Calculated properties

With PBEsol+D3(BJ), we obtain for Li2CdGeO4 (C2/m) a computed Eg^dir of 2.225 eV.
With Stillinger-Weber (force field), we obtain for ordered ZnS0.5Se0.5 (P-4m2) (biaxially strained by -0.8% in the (001) plane) a strain energy of 0.877 meV/atom and an average in-plane stress (tensile positive) of -0.819 GPa.
Calculations on TiCrAlC (P-3m1) (biaxially strained by +1% in the (0001) plane) with DFT (PBE) yield a V/N of 12.6 Å³ per atom.
With HSEsol, we obtain for enargite-type copper selenophosphate (biaxially strained by -1% in the (100) plane) a computed band-gap energy of 1.10 eV. In the lab, unstrained Cu3PSe4 (Pmn21) shows a band gap of 1.35 eV (optical band gap).
With DFT (PBEsol), we obtain for CoRu (Cmme) (with the lattice vectors of CoFe) a total magnetic moment per atom of 0.88 μB/atom.
Calculations on niobium(V) oxide (Pmmn) with WC (remark: doubtful: it includes the strain energy of another functional's geometry) yield a ΔE relative to I4/mmm of -138.6 meV/atom.
With DFT (PBEsol), we obtain for 4H-elemental silver a density of states within about 0.2 eV of the Fermi energy of 0.272 states/eV per atom, a ⟨vF⟩ of 13.61 10⁵ m/s and an energy relative to bcc of -30.07 meV/atom.
Calculations on Fe2Pt3Ni3 (C2/m) (biaxially strained by -1% in the (001) plane) with DFT (PBE) yield a density of states within about 0.2 eV of the Fermi energy of 1.045 states/eV per atom, a spin polarisation near the Fermi level of -53.72 %, a largest single-site spin moment (m_max) of 2.797 Bohr magnetons, a strain energy of 3.296 meV/atom and an average in-plane stress (tensile positive) of -3.878 GPa.
Calculations on EuZrO2Cl2 (P4mm) with MACE-MPA-0 (machine-learned potential) yield a V/N of 18.1 Å³ per atom.
With PBE+D3, we obtain for ordered In0.5Ga0.5P (P3m1) (ordered, space group P3m1, 12% unlike pairs) (remark: doubtful: it includes the strain energy of another functional's geometry) a relative energy taking the P3m1 atomic ordering with 25% unlike-species pairs as zero of 10.62 meV/atom.
Calculations on Ti2NBr (P-6m2) with PET-OMat-S (machine-learned potential) yield a compression modulus of 122 GPa.
Calculations on Ti2NbCo8Cu (Pmm2) (-1% biaxial strain in the (001) plane) with DFT (PBEsol) yield a V/N of 11.5 Å³ per atom.
Calculations on Zr4CP4 (I4/mmm) (biaxially strained by -0.75% in the (001) plane) with DFT (PBEsol) yield a V/N of 23.4 Å³ per atom.
Calculations on SrAuSi3 (I4mm) (biaxially strained by +1.5% in the (001) plane) with DFT (PBEsol) yield a V/N of 19.3 Å³ per atom.
With PET-OMAD-S (machine-learned potential), we obtain for cesium silver bismuth iodide (P4/mmm) a Hill shear modulus of 8.59 GPa, an E_Hill of 22.33 GPa, a C11 of 42.99 GPa, a C12 of 8.14 GPa, a C13 of 9.24 GPa and a C33 of 29.69 GPa.
With PET-OMat-S (machine-learned potential), we obtain for barium aluminum tantalate (P4/mmm) a C44 of 119.9 GPa, a Poisson's ratio (Voigt–Reuss–Hill average) of 0.230, a polycrystalline longitudinal sound velocity of 6.285 km/s, a S-wave velocity of the polycrystalline material of 3.722 km/s and a Debye temperature ΘD from the average sound velocity of 518.8 K.